Calculated properties

CaScCu2Ga2 (space group P-3m1), neutral gallium antisite on the scandium site, 36-atom cell, from the pure elements by PET-MAD-S 1.6 (machine-learned potential) => defect formation energy 1.65 eV
CoGaGe(100) surface (space group P4/nmm), 11.8 Å film by PBEsol => density of states within about 0.2 eV of the Fermi level 0.488 states/eV per atom, spin polarisation near the Fermi level 3.89 %, largest spin moment on one atom 0.102 μB
Zr5Ge3N (space group P63/mcm), C substituting for N, 1 in 4 by PBEsol => density of states within about 0.4 eV of the Fermi level 0.472 states/eV per atom
Zr4CN(110) surface (space group I41md), 8.1 Å film by HSE06 (remark: doubtful: it includes the strain energy of another functional's geometry) => surface energy 2.46 J/m²
hcp elemental lithium (space group P63/mmc) by HSE03 => computed band gap 0.00 eV [experiment: Li (phase not stated): band gap = 0 eV (a metal, no gap)]
SrPt2Si (space group P3212), calcium substituting for strontium, 1 in 9 by PBEsol => density of states within about 0.4 eV of the Fermi level 0.388 states/eV per atom
cooperite (platinous sulfide), tin substituting for platinum, 1 in 16 by HSE06 (remark: doubtful: it includes the strain energy of another functional's geometry) => substitution energy 1.35 eV
Pb3SSeTe (space group P21/m) by PBEsol => energy of formation -0.41 eV per atom
cadmium(II) telluride (CdTe) (space group Pbca), (010) face, 9.2 Å film by HISS+SOC => electron affinity 3.48 eV [experiment: CdTe (F-43m): electron affinity = 4.28 eV (p-type)]
Zr4NbC4(001) surface (space group I4/m), 9.3 Å film by r2SCAN => surface energy 1.71 J/m²
Pd8In(110) surface (space group I4/mmm), 17.6 Å film by LDA => density of states within about 0.2 eV of the Fermi level 1.279 states/eV per atom
cadmium germanium nitride (CdGeN2), (010) film, about 14 Å thick (on the ordered crystal's own axes) by PBEsol => electron affinity 4.85 eV
In6AlP3As4 (space group Cm), neutral vacancy on the phosphorus sublattice (site 2 of 3), 42-atom cell, from the pure elements by PBEsol => defect formation energy 0.65 eV
Hf5Fe2Au (space group I4/mcm), neutral Fe-on-Au antisite, 32-atom cell by PBEsol => density of states within about 0.4 eV of the Fermi level 0.954 states/eV per atom
Hf2NiC(110) surface (space group Cmcm), 16.4 Å film by HSE06 => computed band gap 0.00 eV
Ca2AuCu3Ge4 (space group P-4m2), neutral copper antisite on the germanium site (site 3 of 3), 30-atom cell by HSE06 => density of states within about 0.4 eV of the Fermi level 0.326 states/eV per atom
L12 CrPt3 (space group Pm-3m) by SCAN+rVV10 => net moment 0.79 μB per atom [experiment: net moment = 0.63 μB/atom (from the magnetisation, on an annealed alloy)]
Zr4PdAu (space group P4/mmm), (110) surface, 4.7 Å film by HSE06 => density of states within about 0.2 eV of the Fermi level 0.874 states/eV per atom
WMo3P6As2 (space group Cm), Sn substituting for P (site 2 of 6), 1 in 18 by HSE06 => substitution energy 2.57 eV
HfPdZn4 (space group P4/mmm) by PBEsol => volume 14.9 Å³ per atom
Mo3Ir (space group Pm-3n), cadmium substituting for molybdenum, 1 in 24 by rev-vdW-DF2 => density of states within about 0.4 eV of the Fermi level 0.983 states/eV per atom
AuBiOS (space group Cmme) by SevenNet-l3i5 (machine-learned potential) => volume 18.5 Å³ per atom
Ge6TeSe5 (space group Cm), (010) surface, 5.9 Å film by LAK => electron affinity 4.11 eV
gadolinium orthoniobate (GdNbO4) (space group P2/c) by r2SCAN => volume 12.6 Å³ per atom
Hf2NiSi2 (space group P4/mbm) by MACE-MPA-0 (machine-learned potential) => energy of formation -0.76 eV per atom
CrRu3 (space group Imm2) by r2SCAN => lattice constant a 2.681 Å, lattice constant b 8.423 Å, lattice constant c 4.618 Å
Co4Ga3Ge(110) surface (space group P4/mmm), 8.0 Å film by PBEsol => density of states within about 0.2 eV of the Fermi level 0.595 states/eV per atom, spin polarisation near the Fermi level 1.53 %, largest spin moment on one atom 0.249 μB
ordered Mg0.375Zn0.625O (space group Fmm2) by r²SCAN+D3(BJ) => lattice constant a 6.896 Å, lattice constant b 8.621 Å, lattice constant c 11.90 Å
Hf3InN (space group Cmcm), lead substituting for indium, 1 in 6 by HSE06 => density of states within about 0.4 eV of the Fermi level 0.365 states/eV per atom
Sc3Mn2PdGe3 (space group Amm2), (010) surface, 22.5 Å film by HSE03 (remark: not the ground state; doubtful: it includes the strain energy of another functional's geometry) => surface energy 1.64 J/m²
fluorite-type PtSn2 (space group Fm-3m), Mg substituting for Sn, 1 in 16 by MS2 (remark: doubtful: it includes the strain energy of another functional's geometry) => substitution energy -0.86 eV
Mg5Y (space group R32), neutral interstitial carbon atom, 24-atom cell by optB88-vdW => density of states within about 0.4 eV of the Fermi level 0.591 states/eV per atom